hexagonal Co3Si [P6_3/mmc], (10-10)-plane biaxial strain: +3%, cell clamped out of plane; PET-MAD-S 1.6 (machine-learned potential); strain energy: 31.65 meV atom⁻¹; average in-plane normal stress (+ tensile, − compressive): 15.68 GPa
monoclinic ThCaBr6 [C2/m]; rVV10; frequency of the lowest Γ-point optical mode (negative values denote imaginary frequencies): 25.87 cm^-1
orthorhombic AlGa2N3 [C222_1]; evGW0@PBEsol; calculated E_gap: 3.9 eV [observed: AlGa2N3 (alloy, P63mc): band gap 4.09 eV (film, photoluminescence peak)]
monoclinic ordered SnPtS3.5Te0.5 [Cm]; r2SCAN+SOC; orientationally averaged effective hole mass (harmonic average): 0.443 m₀
Ga2BP3 [I-4m2]; PET-OMAD-S (machine-learned potential); bulk modulus K: 102 GPa
trigonal Zn2CdSe3 [P31m]; PET-OMat-S (machine-learned potential); enthalpy of formation: -0.7 eV per atom
cubic WV4Ti [F-43m], (001) biaxial strain, ε = +2%; PBEsol; frequency of the lowest Γ-point optical mode (negative values denote imaginary frequencies): 147.9 cm^-1
cubic Co4Mg3Si4 [I-43m]; MACE-MPA-0 (machine-learned potential) (remark: without LO-TO splitting); maximum zone-center phonon frequency (no LO-TO splitting): 479 cm^-1
tetragonal ZnPdPtZr [I-4m2]; r2SCAN-L (remark: doubtful: it includes the strain energy of another functional's geometry); enthalpy of formation: -0.8 eV per atom
A15 Ta3Au [Pm-3n], +1% biaxial strain in the (001) plane; LDA; density of states N(E) averaged over approximately E_F ± 0.2 eV: 1.456 states/eV per atom; strain energy: 4.480 meV atom⁻¹; average in-plane normal stress (+ tensile, − compressive): 4.632 GPa
rhombohedral Al2Ca3Se6 [R3]; PBEsol; bulk modulus K: 23 GPa
rhombohedral BiOsBa2O6 [R-3], uniaxial strain ∥ [1-100]: +1.5%; r2SCAN+D3(BJ) (remark: not the ground state); calculated E_gap: 1.0 eV
tetragonal GaScLi2Se4 [I-4]; r2SCAN; enthalpy of formation: -1.3 eV per atom
Zn2Hg2SeS2Te [Pm]; PET-OMat-S (machine-learned potential); mean atomic volume: 27 Å^3/atom
Zr2CoNi [P21/m]; r2SCAN; mean atomic volume: 16 Å^3/atom
monoclinic HgK2Br3Cl [Cm]; PET-OMat-S+D3(BJ) (machine-learned potential); θ_D from elastic constants: 145.2 K
tetragonal ordered Sc0.6In0.4N [I4/mmm]; LDA; elastic tensor component C33: 352.6 GPa; elastic tensor component C44: 137.8 GPa; Poisson's ratio ν_H in the Hill approximation: 0.238; polycrystalline longitudinal sound velocity: 7.879 km/s; isotropic aggregate V_S: 4.620 km/s; θ_D from elastic constants: 676.8 K
cubic Cu4RuTi [F-43m]; PET-MAD-S 1.6 (machine-learned potential); polycrystalline longitudinal sound velocity: 5.638 km/s; isotropic aggregate V_S: 3.093 km/s; θ_D from elastic constants: 443.1 K
rhombohedral ordered LaGa0.5Al0.5 [R3m]; HSE06+D3(BJ); calculated E_gap: 0.0 eV
orthorhombic Mg2GeO4 [Imma]; SevenNet-l3i5 (machine-learned potential); frequency of the lowest Γ-point optical mode (negative values denote imaginary frequencies): 148.3 cm^-1
tetragonal AlMg2AgSe4 [I-42m]; mBJ; orientationally averaged effective hole mass (harmonic average): 2.041 m₀
tetragonal PtAg [P4/mmm], superlattice, 3/3 stacking; r2SCAN; density of states N(E) averaged over approximately E_F ± 0.4 eV: 0.776 states/eV per atom; unscreened plasma energy averaged over polarisation directions: 5.962 eV; ω_p (basal plane): 6.612 eV; ω_p ∥ c: 4.382 eV; orientation-averaged ρλ product: 8.495 10⁻¹⁶ Ω m²; bulk resistivity × MFP, basal plane: 6.862 10⁻¹⁶ Ω m²
cubic TiK2TeO6 [Fm-3m]; r2SCAN (remark: doubtful: two programs disagree under PBEsol); median energy of optical transitions: 6.686 eV
orthorhombic Bi2CsF7 [Cmmm], uniaxial strain ∥ [001]: -0.75%; r2SCAN; mean atomic volume: 20 Å^3/atom